Q: What does SCC-DFTB (tight binding) give for 4H hexagonal silver (relaxed from P63/mmc)?
A: The density of states within about 0.2 eV of the Fermi level is 0.342 states/eV per atom, the mean Fermi velocity is 11.54 10⁵ m/s and the energy relative to the fcc structure is 1.80 meV/atom.

Q: What does PBE give for A7 antimony (at a pressure of 1.5 GPa)?
A: The change in volume is -3.890 %.

Task: estimate the MACE-MPA-0 (machine-learned potential) result for Y2Ga2AlN5 (space group I4mm).
Answer: volume 12.2 Å³ per atom

As measured, unstrained BN (P-6m2) has an optical gap of 6.04 eV (deep-UV cryogenic micro-photoluminescence of the exciton).
Task: estimate the HSE06 result for BN (space group P-6m2) (+2% biaxial strain in the (0001) plane, other dimensions held).
Answer: computed band gap 5.58 eV

Experiment gives Mo (Im-3m) a shear modulus of 125.6 GPa, a Young's modulus of 320 GPa (bcc), a C11 of 460 GPa (single crystal, 293 K, ultrasonic) and a C12 of 163 GPa (body-centered cubic, quoted earlier experiment).
Q: What does PBEsol give for Mo (molybdenum)?
A: The density of states within about 0.2 eV of the Fermi level is 0.627 states/eV per atom, the mean Fermi velocity is 7.937 10⁵ m/s, the shear modulus (Hill average) is 124.9 GPa, the Young's modulus (Hill average) is 326.3 GPa, the elastic constant C11 is 494.1 GPa and the elastic constant C12 is 175.3 GPa.

Task: estimate the PBE result for Na₂MnZnSb₂ (space group P4̄m2).
Answer: net moment 0.00 μB per atom

Task: estimate the PET-OMat-S (machine-learned potential) result for NaYZr₂O₆ (space group Amm2).
Answer: volume 14.3 Å³ per atom

Q: What does PBEsol give for ZrCl₃ (zirconium trichloride) (space group P6₃/mcm) ((112̄0) biaxial strain, ε∥ = +2%, ε⊥ = 0) (remark: doubtful)?
A: The density of states within about 0.2 eV of the Fermi level is 0.426 states/eV per atom.

Task: estimate the CHGNet 0.3.0 (machine-learned potential) result for Ga₃AlO₆ (space group Cm).
Answer: volume 10.5 Å³ per atom

Q: What does LDA give for LuTaO₄ (lutetium tantalate) (space group P4̄m2) (remark: doubtful)?
A: The mean electron mass is 0.64 electron masses.

Task: estimate the PBE result for Hf₃TiO₈ (space group Cmmm).
Answer: mean electron mass 1.41 electron masses

Q: What does PBE+U give for GdTlO₂ (space group Pnma)?
A: The lattice constant a is 12.09 Å, the lattice constant b is 3.534 Å and the lattice constant c is 6.860 Å.

Q: What does LDA give for Si2GeO6 (space group C222) (+1% biaxial strain in the (001) plane) (remark: doubtful)?
A: The hole mass (harmonic mean over directions) is 2.696 m_e.

Q: What does PBE give for sinoite (disilicon dinitride oxide) (+1.2% [010] uniaxial strain) (remark: without LO-TO splitting)?
A: The top optical phonon is 1044 cm⁻¹.

Task: estimate the r²SCAN result for RuCo (space group P3m1) (remark: doubtful).
Answer: volume 12.3 Å³ per atom

Task: estimate the PBEsol result for Ge5Si3 (space group P3m1) (+1.6% uniaxial strain along [1-100]).
Answer: lattice constant a 3.987 Å, lattice constant c 25.82 Å, density 4.224 g/cm³, mean distance to the nearest neighbour 2.411 Å, shortest distance from Ge to its first shell of neighbours 2.396 Å and longest distance from Ge to its first shell of neighbours 2.476 Å

Task: estimate the MACE-MPA-0+D3(BJ) (machine-learned potential) result for NaHSO4 (space group P21/c) (+2.4% shear strain between [100] and [010]).
Answer: energy relative to the unstrained cell 0.492 meV/atom and shear stress 0.548 GPa

Task: estimate the WC result for HfGe (space group F4̄3m) (using the PbGe cell parameters).
Answer: computed smallest direct gap 0.373 eV

Q: What does PBE give for YInN2 (space group P4/nmm) (-0.75% biaxial strain in the (001) plane)?
A: The energy relative to the unstrained cell is 1.248 meV/atom and the mean in-plane stress, positive in tension is -1.979 GPa.

Task: estimate the LDA result for TiCo₂Al (space group P4/mmm) (-1.6% [001] uniaxial strain).
Answer: density of states within about 0.2 eV of the Fermi level 0.602 states/eV per atom, mean Fermi velocity 3.167 10⁵ m/s, energy relative to the unstrained cell 2.030 meV/atom and uniaxial stress, positive in tension -4.390 GPa

Q: What does GFN1-xTB (tight binding) give for SnSi₄C₅ (space group P3m1) ((0001) biaxial strain, ε∥ = +1.6%, ε⊥ = 0)?
A: The energy relative to the unstrained cell is 9.440 meV/atom and the mean in-plane stress, positive in tension is 7.809 GPa.

Task: estimate the GLLB-SC result for wurtzite aluminum phosphide.
Answer: hole mass (harmonic mean over directions) 0.503 m_e

Q: What does PBEsol give for a 2D form of ZrTiSnSe₆ (biaxial strain ε∥ = +2.4%)?
A: The ionization potential is 5.79 eV.

Task: estimate the MACE-MPA-0 (machine-learned potential) result for L12 TiPd₃.
Answer: longitudinal speed of sound in a polycrystal 5.654 km/s, transverse speed of sound in a polycrystal 3.092 km/s and elastic Debye temperature 415.1 K

Task: estimate the PBEsol result for ZrGe₂SiO₈ (space group C2) (-1.5% biaxial strain parallel to (001)).
Answer: longest distance from Ge to its first shell of neighbours 1.754 Å and strain normal to the (001) plane -0.199 %

Q: What does PBE give for Pb₂SSe (space group P4̄m2)?
A: The volume is 38.8 Å³ per atom.

Measurements on Ti (Im-3m) find a volume of 17.68 Å³/atom (298 K, diffraction).
Q: What does PBE+rVV10L give for beta-titanium?
A: The volume is 17.0 Å³ per atom.

Q: What does PBE give for LuFe₂Si₃ (space group I4/mmm)?
A: The volume is 14.9 Å³ per atom.

Task: estimate the vdW-DF2 result for Mg₃Zn₂O₅ (space group R3̄m) ([11̄00], [112̄0] shear strain component = +3.38%).
Answer: energy relative to the unstrained cell 3.428 meV/atom and shear stress 3.337 GPa

Experiment gives SnS (Pnma) a shear modulus of 23.1 GPa (at room temperature, from the speeds of sound, on a sintered polycrystal). Experiment gives unstrained SnS (Pnma) a Young's modulus of 39.6 GPa (ultrasonic pulse echo) and a Poisson's ratio of 0.37 (ultrasonic pulse echo).
Task: estimate the SevenNet-l3i5 (machine-learned potential) result for rocksalt tin monosulfide (space group Fm3̄m) (using the SnSe cell parameters).
Answer: shear modulus (Hill average) 20.00 GPa, Young's modulus (Hill average) 50.33 GPa, elastic constant C11 72.61 GPa, elastic constant C12 15.83 GPa, elastic constant C44 15.76 GPa and Poisson's ratio (Hill average) 0.259

Task: estimate the MACE-MPA-0 (machine-learned potential) result for KScHf₂O₆ (space group Amm2).
Answer: shear modulus (Hill average) 64.10 GPa, Young's modulus (Hill average) 165.7 GPa, Poisson's ratio (Hill average) 0.293, longitudinal speed of sound in a polycrystal 5.873 km/s, transverse speed of sound in a polycrystal 3.180 km/s and elastic Debye temperature 437.6 K

Task: estimate the PET-OMAD-S (machine-learned potential) result for ZrTi₃Si₈ (space group C222) (+1.5% biaxial strain parallel to (001)).
Answer: volume 14.8 Å³ per atom